First-principles data

Calculations on marcasite-type OsSb2 (uniaxial strain ε = +1% along [100]) with DFT (PBEsol) yield a minimum optical phonon frequency ω_min at the Γ point (imaginary modes negative) of 92.03 cm⁻¹.

With PET-OMAD-S (machine-learned potential), we obtain for hexagonal diamond Si [P63/mmc] (biaxially strained by +0.5% in the (10-10) plane) (remark: without LO-TO splitting) a highest phonon wavenumber at q = 0 (without LO–TO splitting) of 497 cm⁻¹. Experimentally, unstrained Si (4-layer polytype, P63/mmc) has a highest zone-centre phonon of 516 cm⁻¹ (powder, Raman at room temperature).

With DFT (PBEsol), we obtain for ZrRuN2 [P-3m1] a density of states within about 0.2 eV of the Fermi energy of 0.658 states/eV per atom.

With PBE+D3(BJ), we obtain for InS [C2/m] (+1% biaxial strain in the (001) plane, other dimensions held) a minimum optical phonon frequency ω_min at the Γ point (imaginary modes negative) of 54.54 cm⁻¹.

Calculations on TlTiOSe [Pmm2] with DFT (PBEsol) yield a calculated electronic band gap of 0.00 eV.

Calculations on ordered AlAs0.5Sb0.5 [R3m] (uniaxial strain ε = +1% along [11-20]) with r2SCAN meta-GGA yield a minimum optical phonon frequency ω_min at the Γ point (imaginary modes negative) of 64.19 cm⁻¹.

Calculations on Si2N2O [Cmc21] (-3% biaxial strain in the (001) plane) with DFT (PBE) yield an atomic volume of 11.4 Å³/atom. In the lab, unstrained Si2N2O (Cmc21) shows a volume of 11.76 Å³/atom (diffraction).

With PET-OMAD-S (machine-learned potential), we obtain for Te2MoO9 [P-3m1] (at 15 GPa) an atomic volume of 13.4 Å³/atom.

Calculations on NaCrO2 [C2/m] (biaxially strained by -3% in the (001) plane) with DFT-LDA yield a magnetic moment of 0.00 μB/atom.

With DFT (PBE), we obtain for epsilon-CoSi a bulk modulus B of 220 GPa. In experiments on it, the bulk modulus is 207 GPa.

With r2SCAN meta-GGA, we obtain for WSnS4 [Cmmm] (at 3 GPa) a calculated electronic band gap of 0.00 eV.

With HSE06@PBE, we obtain for NaYC2O6 [C2] (uniaxial strain ε = +1.6% along [100]) a calculated electronic band gap of 6.76 eV.

With DFT (PBE), we obtain for Ti2N2O [I4/mmm] a Voigt–Reuss–Hill shear modulus of 44.35 GPa, a Young's modulus E in the Hill approximation of 122.4 GPa, a Hill-averaged Poisson ratio of 0.380, a polycrystalline longitudinal sound velocity of 8.389 km s⁻¹ and a transverse elastic wave velocity in the polycrystal of 3.696 km s⁻¹.

With DFT (PBE), we obtain for TiNi [P4/nmm] a density of states within about 0.2 eV of the Fermi energy of 1.222 states/eV per atom.

With DFT (PBE), we obtain for NbWO4 [Cmmm] (+2.25% uniaxial strain along [001], other dimensions held) an average distance from each atom to its closest neighbor of 2.021 angstrom, a minimum distance from W to its nearest neighbors of 1.983 angstrom and a maximum distance from W to its first-shell neighbors of 2.066 angstrom.

With HSE06@PBE, we obtain for In2AlN3 [Cm] a calculated electronic band gap of 1.57 eV.

With vdW-DF-cx, we obtain for ordered Mg0.5Zn0.5O [P3m1] an atomic volume of 12.1 Å³/atom.

Calculations on Sr2ScNbO6 [Amm2] with HSEsol (remark: doubtful: the step to a band edge, which was taken from another method's bands, may not hold here) yield a calculated electronic band gap of 2.78 eV.

With r2SCAN meta-GGA, we obtain for K6Si2O7 [P21/c] (+2.4% uniaxial strain along [010], other dimensions held) a calculated lowest direct bandgap of 4.144 eV.

Calculations on LiCaAlF6 [P312] with DFT (PBEsol) yield a lattice constant a of 4.997 angstrom, a c-axis lattice parameter of 4.826 angstrom, a mass density of 2.992 g/cc and an average distance from each atom to its closest neighbor of 1.888 angstrom. As measured, LiCaAlF6 (trigonal, P-31c) has a density of 2.99 g/cm³ (300 K).

Calculations on LiFeS2O8 [C2/m] (biaxially strained by -0.75% in the (100) plane) with DFT (PBEsol) yield a largest single-site spin moment (m_max) of 3.794 μ_B, an energy difference ΔE with respect to the unstrained lattice of 0.495 meV/atom and an average in-plane stress (σ_xx + σ_yy)/2 (tensile > 0) of -0.814 GPa. Measurements on unstrained LiFeS2O8 (P21/c) find an ordered moment of 4.33 μB (for Fe, 1.85 K, neutron powder diffraction).

With DFT (PBEsol), we obtain for η-AuSn4 [Ccce] (remark: doubtful) a density of states within about 0.2 eV of the Fermi energy of 0.422 states/eV per atom.

With revTPSS, we obtain for NbO2 [Fm-3m] a density of states within about 0.2 eV of the Fermi energy of 1.168 states/eV per atom and a mean Fermi velocity ⟨v_F⟩ of 1.901 10⁵ m/s.

Calculations on Sr2RuSnO6 [Fm-3m] with DFT (PBEsol) yield a density of states within about 0.2 eV of the Fermi energy of 0.435 states/eV per atom, a spin polarisation in the vicinity of the Fermi level of -90.16 % and a largest single-site spin moment (m_max) of 1.383 μ_B.